Calculated properties

[GGA-PBEsol] Y2CdSe4 [P3m1], P3m1 order with 25% unlike pairs: formation energy = -1.1 eV/atom
[GGA-PBEsol] Bh CoPt, under an applied pressure of 8 GPa: volume = 13 Å³/atom; vs measured: CoPt (P4/mmm) at ambient pressure: volume = 13.34 Å³/atom (diffraction)
[HSE] ordered Ga0.6Al0.4P0.8As0.2 [R3m, #160]: computed smallest direct gap = 2.223 eV
[GGA-PBE] WCrO6 [P4/n, #85]: volume = 14 Å³/atom
[GGA-PBEsol] Co3Cu4 [R-3m, #166], (0001)-plane biaxial strain: +3%: strain normal to the (0001) plane = -1.877 %
[PET-OMAD-S+D3(BJ) (machine-learned potential)] SnNCl [P3m1], -1% uniaxial strain along [1-100]: energy relative to the unstrained cell = 0.579 meV/atom, uniaxial stress, positive in tension = -1.249 GPa
[r²SCAN] TiNbRu2 [P4/mmm], -1.5% uniaxial strain along [110]: density of states within about 0.2 eV of the Fermi level = 0.714 states/eV per atom, mean Fermi velocity = 3.738 10⁵ m/s, energy relative to the unstrained cell = 2.726 meV/atom, uniaxial stress, positive in tension = -3.572 GPa
[GFN1-xTB (tight binding)] ordered Sn0.125Si0.875 [Pm, #6], +1% equibiaxial strain in (001), other strain components zero (remark: doubtful: so small a gap may close between the k-points): computed band gap = 0.0 eV
[r²SCAN] fluorite zirconium dioxide: lowest optical phonon at the zone centre (negative if imaginary) = 242.2 cm⁻¹
[PET-OMat-S (machine-learned potential)] Fe2Mn [P-3m1, #164] (remark: not the ground state): elastic constant C44 = 52.01 GPa
[SevenNet-0 (machine-learned potential)] LaYAl2O6 [I-42m, #121], under uniaxial strain of +0.8% in the [100] direction: energy relative to the unstrained cell = 0.518 meV/atom, uniaxial stress, positive in tension = 1.923 GPa
[GFN1-xTB (tight binding)] ordered Si0.5Sn0.5 [R-3m, #166]: volume = 27 Å³/atom
[GGA-PBEsol] ordered In0.5Al0.5P0.5As0.5 [Pmm2, #25]: lowest optical phonon at the zone centre (negative if imaginary) = 75.76 cm⁻¹
[MACE-MPA-0 (machine-learned potential)] PbSi4C4Sn [Imm2] (remark: without LO-TO splitting): highest zone-center phonon frequency = 717 cm-1
[r²SCAN] Cd4NiO5 [R-3m, #166]: net magnetic moment = 0.2 μB/atom
[PBE+D3(BJ)] HfTe2 [P-3m1], at 8 GPa: volume = 24 Å³/atom
[GGA-PBEsol] Ga2AlN3 [P3m1], P3m1 order with 17% unlike pairs: density = 5.214 g/cm³, mean distance to the nearest neighbour = 1.920 Å, lattice constant a = 3.158 Å, lattice constant c = 15.37 Å
[MACE-MPA-0 (machine-learned potential)] monoclinic AlGaO3: formation energy = -2.5 eV/atom
[GGA-PBE] CaMgHfGe2 [Cmmm], -1% biaxial strain in the (001) plane: density of states within about 0.2 eV of the Fermi level = 0.282 states/eV per atom, energy relative to the unstrained cell = 1.935 meV/atom, mean in-plane stress, positive in tension = -1.475 GPa
[SevenNet-l3i5 (machine-learned potential)] Th5Sn3 [P63/mcm]: formation energy = -0.5 eV/atom; vs measured: formation enthalpy = -510.4 kJ/mol (298 K, direct synthesis calorimetry)
[LDA] 4H-tin disulfide: computed band gap = 0.9 eV; vs measured: band gap = 2.22 eV (4-layer polytype, optical absorption)
[PBE+U] Sr3CoMnO6 [R-3c, #167]: net magnetic moment = 0.4 μB/atom
[vdW-DF2] IrRhCo2 [R-3m, #166]: formation energy = 0.1 eV/atom
[GW (G0W0 from PBE)] NaMgAs [P4/nmm, #129]: computed smallest direct gap = 1.865 eV
[GFN1-xTB (tight binding)] h-BN [P63/mmc], at 3 GPa: bulk modulus = 164 GPa; vs measured: BN (h-BN, P63/mmc) at ambient pressure: bulk modulus = 36.7 GPa
[MACE-MPA-0 (machine-learned potential)] Fe4Co3 [R-3m, #166]: volume = 12 Å³/atom
[HSE06@PBE] BaZnF4 (barium zinc fluoride) [Cmc2_1, #36]: computed band gap = 7.1 eV
[MACE-MPA-0 (machine-learned potential)] ordered Cd0.5Zn0.5GeO3 [R3, #146]: shear modulus (Hill average) = 42.81 GPa, Young's modulus (Hill average) = 111.9 GPa, elastic constant C11 = 277.6 GPa, elastic constant C12 = 116.0 GPa, elastic constant C13 = 28.50 GPa, elastic constant C33 = 105.6 GPa
[GGA-PBEsol] CoNi3 [Cmmm, #65], (001)-plane biaxial strain: -2%: lattice constant a = 4.795 Å, lattice constant b = 6.820 Å, lattice constant c = 2.477 Å, density = 9.636 g/cm³, mean distance to the nearest neighbour = 2.398 Å, shortest distance from Co to its first shell of neighbours = 2.398 Å
[GGA-PBE] Mn (manganese) [Fm-3m, #225]: density of states within about 0.2 eV of the Fermi level = 1.512 states/eV per atom, mean Fermi velocity = 3.986 10⁵ m/s, shear modulus (Hill average) = 124.4 GPa, Young's modulus (Hill average) = 325.6 GPa, elastic constant C11 = 388.2 GPa, elastic constant C12 = 230.7 GPa; vs measured: Mn (I-43m): shear modulus = 76.49 GPa; Mn (complex cubic, I-43m): Young's modulus = 191 GPa (polycrystal)
[GGA-PBEsol] Ga2AlP3 [P3m1, #156], (0001)-plane biaxial strain: -1.2%: volume = 20 Å³/atom
[PET-MAD-S 1.6 (machine-learned potential)] ZnSe2 (zinc diselenide) [P6_3/mmc, #194] (remark: doubtful: it includes the strain energy of another functional's geometry): formation energy = -0.1 eV/atom